DFT results

Within GGA-PBE, Cd3CoS4 (space group Amm2) is found to have a largest local magnetic moment (spin contribution) of 2.340 μB. RuCo (space group P2/m) was studied in GGA-PBE, where its minimum atomic pair distance r_min equals 2.530 angstrom. Li2Sn5 (space group P4/mbm) was studied in GGA-PBEsol (remark: doubtful), where its density of states within about 0.4 eV of the Fermi energy equals 0.332 states/eV per atom. Within r²SCAN, ScCdGaC2 (space group P-4m2) is found to have a cell volume per atom of 16 A^3/atom. Within rev-vdW-DF2, a sheet of Ga2TeSe (space group P63mc) (1 layer) is found to have a harmonic average of the effective mass of holes over crystal directions of 0.190 mₑ. A neutral nickel vacancy defect (VNi) in nickelous oxide (space group Fm-3m) (supercell of 32 atoms) was studied in GGA-PBE (remark: doubtful), where its density of states within about 0.4 eV of the Fermi energy equals 0.928 states/eV per atom, its net spin magnetization integrated over the cell equals 0.088 μB, its largest local magnetic moment (spin contribution) equals 0.118 μB and its spin polarization around the Fermi energy equals -5.46 %. C11b HfPd2 ((001) biaxial strain, ε_∥ = +2.4%) was studied in revPBE, where its density of states within about 0.4 eV of the Fermi energy equals 0.537 states/eV per atom. A 2D form of BiSb5Te9 (space group Cm) (1L) was studied in PBE+D3(BJ), where its computed smallest direct gap equals 0.920 eV. As measured, ScAl3 (Pm-3m) has a = 4.103 Å (L12 ordered cubic, 300 K) and a density of 3.032 g/cm³ (X-ray density). L12 scandium trialuminide (space group Pm-3m) was studied in GGA-PBEsol, where its length of lattice vector a equals 4.072 angstrom, its theoretical density equals 3.097 g/cc, its average nearest-neighbor distance ⟨d_NN⟩ equals 2.879 angstrom and its minimum atomic pair distance r_min equals 2.879 angstrom. InGaSe2 (space group P3m1) was studied in PBE+D3(BJ), where its cell volume per atom equals 27 A^3/atom. Within GGA-PBEsol, HgIn2 (space group I4/mmm) (remark: doubtful) is found to have a length of lattice vector a of 3.424 angstrom and a cell parameter along the c axis of 12.61 angstrom. Within GGA-PBEsol, the (11-20) surface of In2PSb (space group R3m) (6.6 Å film) is found to have a surface energy per unit area of 0.5 J m⁻². In experiments on Zr (α (hcp), P63/mmc), the mean surface energy is 1.9 J/m². Within EAM (force field), the (0001) surface of ω-zirconium (space group P6/mmm) (11.4 Å thick film) is found to have a surface energy per unit area of 1.7 J m⁻². The (100) surface of yttrium orthoniobate (space group P21) (5.2 Å thick film) was studied in r²SCAN (remark: doubtful: it includes the strain energy of another functional's geometry), where its surface energy per unit area equals 1.0 J m⁻². A sheet of Janus SnSSe (space group P3m1) (2 layers) was studied in PBE+D3 (remark: doubtful), where its electron affinity equals 5.4 eV. The (110) surface of CsCl-type MgY (8.1 Å thick film) was studied in GGA-PBE, where its average nearest-neighbor distance ⟨d_NN⟩ equals 3.241 angstrom, its slab thickness d between the centres of the outermost atoms equals 5.370 angstrom and its minimum atomic pair distance r_min equals 3.193 angstrom. Within PBE+D3, a neutral S vacancy (site 3 of 3) in As2S3 (space group C2/m) (30-atom cell, As-rich) (remark: doubtful: it includes the strain energy of another functional's geometry) is found to have an energy of formation of 0.9 eV. Within LDA, a 2D form of ordered SnS0.5Se1.5 (space group Pm) (1L) (remark: doubtful) is found to have an E_vac − E_VBM of 6.3 eV. Within HSE, a neutral tellurium vacancy defect (VTe) in a sheet of molybdenum(IV) telluride (supercell of 36 atoms) is found to have a computed maximum gap around the Fermi energy of 1.395 eV and a computed occupied-unoccupied gap of 1.395 eV. Within GGA-PBEsol, the (100) surface of Y2AlSi2 (space group Immm) (8.1 Å film) (remark: doubtful) is found to have a density of states within about 0.2 eV of the Fermi energy of 0.644 states/eV per atom. Cu4SbAs (space group P4mm) was studied in AM05, where its density of states within about 0.4 eV of the Fermi energy equals 0.295 states/eV per atom. Within PBEsol+D3, the (10-10) surface of 2H-aluminum monophosphide (16.7 Å thick film) is found to have an electron affinity of 4.0 eV. The (11-20) surface of Pt3NiAl6 (space group P3m1) (8.3 Å thick film) was studied in GGA-PBE, where its computed energy gap equals 0.0 eV. Within GGA-PBEsol, the (010) surface of TiTa2NbO8 (space group Imm2) (6.9 Å thick film) is found to have a computed energy gap of 0.0 eV.